DFT results

At the PET-OMAD-S (machine-learned potential) level, AgIn<sub>8</sub> (I4/mmm, tetragonal) (at a pressure of 6 GPa) shows a V/N of 22 Å^3/atom.
According to DFT (r2SCAN), Au<sub>8</sub>SF<sub>6</sub> (R-3, rhombohedral) has a V/N of 16 Å^3/atom.
At the MACE-MPA-0 (machine-learned potential) level, CsScH2P2O8 (P21/c) (+4.5% uniaxial strain along [100]) shows a V/N of 14 Å^3/atom. As measured, unstrained CsScH2P2O8 (P21/c) has a volume of 12.88 Å³/atom (295 K, diffraction).
According to DFT-LDA, Ru<sub>3</sub>Ir (Pmm2, orthorhombic) has a V/N of 13 Å^3/atom.
According to PET-OMat-S (machine-learned potential), Ta<sub>5</sub>Mn<sub>4</sub>Ni (P4/mmm, tetragonal) has a V/N of 14 Å^3/atom.
According to DFT (PBEsol), Sr3Ca5Ni2S12 (R32) (-1.6% biaxial strain in the (11-20) plane) has a V/N of 21 Å^3/atom.
According to PET-OMat-S (machine-learned potential), FeMnPt<sub>3</sub>Ni (P4mm, tetragonal) (at a pressure of 2 GPa) (remark: not the ground state) has a V/N of 13 Å^3/atom.
At the SevenNet-l3i5 (machine-learned potential) level, Hf2Re3Fe (R-3m) shows a V/N of 17 Å^3/atom.